Calculated properties

Q: What does MS2 give for NbP (space group Fm-3m)?
A: The density of states within about 0.2 eV of the Fermi level is 0.744 states/eV per atom and the mean Fermi velocity is 6.778 10⁵ m/s.

Q: What does PET-OMAD-S (machine-learned potential) give for ZnGaAlO4 (space group Imma) ((001) plane strained biaxially by +1%)?
A: The volume is 10.0 Å³/atom.

Task: estimate the r²SCAN result for VNb3N4 (space group R-3m) (4 GPa).
Answer: density of states within about 0.2 eV of the Fermi level 0.583 states/eV per atom

Task: estimate the PBE+U result for Mn2FeTa2O8 (space group C2/c).
Answer: largest spin moment on one atom 4.580 μB

Task: estimate the GGA-PBE result for SbGa3P3As (space group Cm).
Answer: mean distance from the Sb site to its 4 nearest neighbours 2.696 Å

Task: estimate the GGA-PBE result for Ni3Ag3Bi2 (space group Pm).
Answer: formation energy 0.18 eV/atom

Q: What does MACE-MPA-0 (machine-learned potential) give for Pd2Ni2SiGe3 (space group Pm) (+1.5% strain applied along the [100] axis)?
A: The volume is 14.7 Å³/atom.

Q: What does GGA-PBE give for RuCuAl2 (space group Cmme)?
A: The formation energy is -0.49 eV/atom.

Q: What does PW91 give for scheelite-type YCrO4 ((001) plane strained biaxially by +1%)?
A: The net magnetic moment is 0.17 μB/atom.

Task: estimate the GGA-PBEsol result for NiCoB2 (space group P21/m).
Answer: mean distance from the Ni site to its 7 nearest neighbours 2.130 Å

Task: estimate the PBEsol+D3(BJ) result for RbLiS (space group P4/nmm).
Answer: volume 21.4 Å³/atom
Experimentally, it has a volume of 23.67 Å³/atom (diffraction).

Task: estimate the r²SCAN result for Na6SnWO8 (space group P2) (+2.4% biaxial strain in the (001) plane, other dimensions held).
Answer: theoretical band gap 2.97 eV

Q: What does GGA-PBE give for ZrVSe4 (space group Pc) (remark: doubtful: it includes the strain energy of another functional's geometry)?
A: The formation energy is -0.82 eV/atom.

Q: What does GGA-PBE give for GaB3As4 (space group R3m)?
A: The volume is 16.1 Å³/atom.

Q: What does GGA-PBEsol give for Zn5S4Se (space group R3m)?
A: The lattice constant a is 3.825 Å, the lattice constant c is 46.99 Å, the density is 4.467 g/cm³ and the mean distance to the nearest neighbour is 2.331 Å.

Task: estimate the GGA-PBE result for δ2-MoN (-3% strain applied along the [1-100] axis).
Answer: volume 9.9 Å³/atom
In the lab, unstrained MoN (P63mc) shows a volume of 10.01 Å³/atom (diffraction).

Q: What does r²SCAN give for HfSiO4 (space group F-43m) (on the lattice of GeSiO4)?
A: The mean electron effective mass is 0.65 m_e.

Q: What does GGA-PBEsol give for Mg4CdO5 (space group Immm)?
A: The longest distance from Mg to its first shell of neighbours is 2.213 Å.

Q: What does DFT-LDA give for InGaSb2 (space group P3m1)?
A: The formation energy is -0.08 eV/atom.

Task: estimate the GGA-PBE result for SiGe (space group C2/c) (1.5 GPa).
Answer: volume 21.7 Å³/atom

Q: What does LAK give for Zn2SnO4 (space group Pbam) (+1% biaxial strain in the (001) plane) (remark: doubtful)?
A: The hole mass (harmonic mean over directions) is 2.311 m_e.

Q: What does PET-OMat-S (machine-learned potential) give for Bi2O2Se (space group I4/mmm) (-0.75% strain applied along the [001] axis) (remark: without LO-TO splitting)?
A: The highest zone-center phonon frequency is 417 cm-1.

Task: estimate the vdW-DF-cx result for a sheet of Y2Te3.
Answer: ionization energy 5.91 eV

Task: estimate the PBEsol+U result for HfZr2TiO8 (space group P2) (applied [010]–[001] shear of +0.75%).
Answer: energy relative to the unstrained cell 0.106 meV/atom and shear stress 0.336 GPa

Q: What does GGA-PBE give for SnSi4C5 (space group R3m)?
A: The theoretical smallest direct gap is 2.610 eV.

Task: estimate the GGA-PBE result for tetragonal PbTiO3 ((001) plane strained biaxially by -1%).
Answer: theoretical band gap 1.61 eV

Q: What does HSE give for BaSrHf2O6 (space group Imm2)?
A: The theoretical band gap is 5.48 eV.

Q: What does GGA-PBE give for SiC (space group P-6m2)?
A: The density of states within about 0.2 eV of the Fermi level is 0.292 states/eV per atom, the mean Fermi velocity is 10.71 10⁵ m/s and the energy relative to the P63mc (form 1) structure is 1308 meV/atom.

Q: What does GGA-PBEsol give for K2Be2AsSb (space group P-6m2)?
A: The bulk modulus is 37 GPa.

Task: estimate the r2SCAN+rVV10 result for NiMn (space group P4/mmm).
Answer: volume 11.8 Å³/atom
In the lab, it shows a volume of 11.89 Å³/atom (diffraction).

Task: estimate the DFT-LDA result for VCuBr2F (space group P2/m).
Answer: net magnetic moment 0.60 μB/atom

Q: What does HSE06@PBE give for Pb2BiTaO6 (space group Pmm2)?
A: The theoretical band gap is 2.31 eV.